PBEsol gives PtFe (R-3m) (-1% biaxial strain in the (0001) plane) (remark: not the ground state) a DOS near E$_{F}$ (about ±0.4 eV) of 1.200 states/eV per atom, a largest atomic spin magnetic moment of 2.422 μ_B and an average in-plane normal stress (+ tensile, − compressive) of -5.267 GPa. Experiment gives unstrained PtFe (P4/mmm) an ordered moment of 2.8 μB (for Fe).

WC gives Co$_{4}$LuY (F$\bar{4}$3m) (spin polarization neglected) a DOS near E$_{F}$ (about ±0.2 eV) of 1.330 states/eV per atom.

SevenNet-0 (machine-learned potential) gives In3Al2As5 (Cm) (+1.5% biaxial strain in the (001) plane) an energy difference ΔE with respect to the unstrained lattice of 2.966 meV/atom and an average in-plane normal stress (+ tensile, − compressive) of 1.166 GPa.

PW91 predicts that chromium gallium carbide MAX phase has a calculated electronic band gap of 0.00 eV. Measurements on Cr2GaC (P63/mmc) find a band gap of 0 eV (Cr2AlC type, a metal, no gap).

r2SCAN gives GaMn$_{3}$ (Pm) ((001) biaxial strain, ε = +0.75%) a magnetization M of 0.00 μB per atom. In experiments on unstrained GaMn3 (D0_22, I4/mmm), the saturation moment per atom is 0.1 μB.

HSE06@PBE predicts that TlBiS2 (R-3m) (+1.5% biaxial strain in the (0001) plane, other dimensions held) has a calculated electronic band gap of 0.95 eV. Experiment gives unstrained TlBiS2 (R-3m) a band gap of 0.4 eV.

PBE predicts that As$_{2}$CoMnSb$_{2}$ (Pm) (at 12 GPa) has a lattice parameter a of 5.457 Å, a b-axis length of 2.979 Å, a c of 6.119 Å, a density of 8.466 g/cc, a mean nearest-neighbor separation of 2.390 Å and a shortest Mn–X distance (X in the first shell) of 2.341 Å.

PBE+D3 gives AlAs$_{8}$Ga$_{4}$In$_{3}$ (Pm) (remark: doubtful: it includes the strain energy of another functional's geometry) an E$_{form}$ of -0.33 eV atom⁻¹.

PBE gives CoPtRuSi$_{6}$ (Imm2) a V/N of 14.7 Å³ per atom.

GLLB-SC predicts that ordered Mg$_{0.5}$Zn$_{0.5}$S$_{5}$ (C2/m) (in the MgCdS$_{10}$ lattice) (remark: doubtful) has a hole conductivity effective mass (directional harmonic mean) of 0.710 m_0.

PBE predicts that AuBiCuPd (F$\bar{4}$3m) (at 5 GPa) has a V/N of 17.6 Å³ per atom.

PBEsol predicts that diiron silicide (Fe$_{2}$Si) (P6$_{3}$/mmc) has a DOS near E$_{F}$ (about ±0.2 eV) of 0.972 states/eV per atom, a DOS spin polarization near E$_{F}$ of -40.29 % and a largest atomic spin magnetic moment of 2.043 μ_B.